First-principles data

zirconium nitride [Fm-3m], constrained to the NbN lattice by DFT-PBE (remark: doubtful) => mean Fermi speed 11.12 10⁵ m/s
AlP [P63/mmc], at 2 GPa, started as P63/mmc by rev-vdW-DF2 (remark: doubtful) => average DOS within approximately ±0.2 eV of the Fermi level 0.071 states/eV per atom
Fe3Pt2Ni7 [Pmmm] by DFT-PBE => average DOS within approximately ±0.4 eV of the Fermi level 0.924 states/eV per atom, spin polarisation near the Fermi level -55.97 %, largest on-site spin moment 3.024 μB
AlN<sub>4</sub>Y<sub>3</sub> [Cmmm], Imma ordering by DFT-PBEsol => ρ 5.577 g/cm3, average nearest-neighbor distance 2.302 Å, a-axis length 6.597 Å, cell length b 9.529 Å, unit cell dimension c 3.313 Å
AlBN<sub>2</sub> [P-6m2], under an applied pressure of 2 GPa by r²SCAN+D3(BJ) => calculated bandgap energy 2.7 eV
HfO<sub>6</sub>Pb<sub>2</sub>Zr [P4mm] by revTPSS => effective mass of electrons 0.31 m_0
AuCuSn<sub>2</sub> [P-3m1], uniaxial [0001] strain of -1.5% by DFT-PBEsol => average DOS within approximately ±0.2 eV of the Fermi level 0.317 states/eV per atom, mean Fermi speed 11.44 10⁵ m/s, longitudinal stress in uniaxial tension (+) or compression (−) -2.358 GPa
CsCl-type AuLu by SevenNet-l3i5 (machine-learned potential) => v<sub>L</sub> (polycrystal) 2.976 km s⁻¹, S-wave velocity of the polycrystalline material 1.231 km s⁻¹, Θ<sub>D</sub> (elastic) 147.8 K
MoAg [Cmmm] by DFT-PBE (remark: doubtful) => mean Fermi speed 5.034 10⁵ m/s
Mg5ZnO6 [P2/m], +1.5% shear strain between [001] and [100] by rigid-ion Morse (force field) => elastic strain energy 0.656 meV atom⁻¹, shear stress 1.479 GPa
SSeTi, atomically thin sheet by BLYP (remark: doubtful) => WF 5.1 eV
La<sub>2</sub>NiS<sub>6</sub>Ti [Fm-3m] by MACE-MPA-0 (machine-learned potential) => lowest zone-center optical phonon frequency (negative if imaginary) -151.1 1/cm
ordered MoSe<sub>0.5</sub>Te<sub>1.5</sub> [Pm] by SCAN => calculated bandgap energy 0.0 eV
CaI<sub>2</sub>O<sub>2</sub>Zr [P4mm] by SevenNet-0+D3(BJ) (machine-learned potential) => average volume per atom 22 Å³/atom
VBrCl [Cm], -0.5% uniaxial strain along [100] by PBE+D3(BJ) => net spin moment 0.0 μ_B/atom
Co<sub>3</sub>Fe<sub>2</sub>MnNi<sub>2</sub> [Pmmm] by DFT-PBEsol => net spin moment 1.8 μ_B/atom
BaAg4La [F-43m] by DFT-PBEsol => average volume per atom 23 Å³/atom
α-molybdenum disilicide [I4/mmm] by PET-OMat-S (machine-learned potential) (remark: without LO-TO splitting) => highest optical phonon frequency at Γ 423 1/cm [lab value: highest zone-centre phonon 440 cm⁻¹ (Raman scattering)]
CuO<sub>6</sub>Pb<sub>2</sub>W [I4/m], uniaxial [001] strain of +2% by PET-OMat-S (machine-learned potential) => average volume per atom 13 Å³/atom
GeNi<sub>3</sub>PtSi<sub>3</sub> [Pm], -1% (010) biaxial strain by DFT-PBE => a-axis length 5.289 Å, cell length b 3.489 Å, unit cell dimension c 5.779 Å, ρ 8.222 g/cm3, average nearest-neighbor distance 2.336 Å, min. Pt–1NN distance 2.379 Å
CuSn<sub>4</sub> [Ccce], +3% (010) biaxial strain, out-of-plane dimension fixed by DFT-PBEsol (remark: doubtful: the k-mesh, or the interpolation on it, may be too coarse) => average nearest-neighbor distance 2.803 Å, min. Cu–1NN distance 2.803 Å, maximum first-shell bond length around copper 2.817 Å
InGa3Se3S [P3m1], -2.4% biaxial strain in the (0001) plane by r²SCAN+D3(BJ) => calculated direct gap E<sub>g</sub>,dir 1.709 eV
Br<sub>5</sub>CoCs<sub>3</sub> [I4/mcm], ferromagnetic configuration by DFT-PBEsol => average volume per atom 37 Å³/atom [lab value: Br5CoCs3 (I4/mcm): volume 37.39 Å³/atom (diffraction)]
CN<sub>2</sub>Ta<sub>3</sub> [Amm2] by DFT-PBEsol => average DOS within approximately ±0.2 eV of the Fermi level 0.219 states/eV per atom